Simulation summary

At the PET-OMat-S (machine-learned potential) level, Ta2Mo2C3 (C2/m) shows a V/N of 12 A^3/atom.

At the DFT (r2SCAN) level, Ruddlesden-Popper distrontium stannate (I4/mmm, no. 139) shows a V/N of 15 A^3/atom.

At the PET-MAD-S 1.6 (machine-learned potential) level, Sc4RhPt2Zn (R-3m, no. 166) shows a V/N of 17 A^3/atom.

According to DFT (PBEsol), SrCa3Sc2Ag8Ge6 (Fmm2, no. 42) has a V/N of 21 A^3/atom.

According to r2SCAN+rVV10, Sb16Te5Se (P2/m, no. 10) has a V/N of 31 A^3/atom.

At the DFT (PBEsol) level, Au3In3S3TeSe2 (Cm, no. 8) shows a V/N of 27 A^3/atom.

At the DFT (r2SCAN) level, CdHgZn3Te5 (Cm, no. 8) shows a V/N of 31 A^3/atom.

At the PET-OMat-S (machine-learned potential) level, Zr2ZnAl (I4/mmm, no. 139) shows a V/N of 19 A^3/atom.

According to DFT (PBEsol), Ba4RhP (P-1, no. 2) has a V/N of 45 A^3/atom.

At the r2SCAN+D3(BJ) level, In2Po5 (C2/m) shows a V/N of 37 A^3/atom.

At the DFT (PBEsol) level, Na3TaS4 (I-42m) shows a V/N of 28 A^3/atom.

At the DFT (PBEsol) level, Ba3ZnN2O (P4/mmm, no. 123) shows a V/N of 21 A^3/atom.

At the DFT (r2SCAN) level, SrNiSiN (P4/nmm, no. 129) shows a V/N of 15 A^3/atom.

According to rev-vdW-DF2, Ge2TeSe6 (C2/m, no. 12) has a V/N of 24 A^3/atom.

According to rev-vdW-DF2, Mg2SeCl2 (P-3m1) has a V/N of 22 A^3/atom.

At the SevenNet-0 (machine-learned potential) level, Mn6GeSi (Pm-3, no. 200) shows a V/N of 11 A^3/atom.

At the DFT (r2SCAN) level, Ba2MnSi3 (Fmmm) shows a V/N of 27 A^3/atom.

According to PET-OMAD-S (machine-learned potential), rock-salt potassium iodide has a V/N of 43 A^3/atom. When it is measured, the volume is 43.78 Å³/atom (diffraction).

At the DFT (r2SCAN) level, Si5Ge2CSn2 (Cm, no. 8) shows a V/N of 21 A^3/atom.

At the PET-OMat-S (machine-learned potential) level, ScPd4Ga2Al (R-3m, no. 166) shows a V/N of 16 A^3/atom.

According to hybrid DFT (HSE06), RbKC2 (Pnma) has a V/N of 26 A^3/atom.

According to PET-OMat-S (machine-learned potential), LuFe2Si2 (I4/mmm, no. 139) has a V/N of 14 A^3/atom.

According to DFT (r2SCAN), RhPtGe (F-43m, no. 216) has a V/N of 16 A^3/atom.

At the SevenNet-0 (machine-learned potential) level, Cd3O2Cl2 (P21/c, no. 14) shows a V/N of 19 A^3/atom.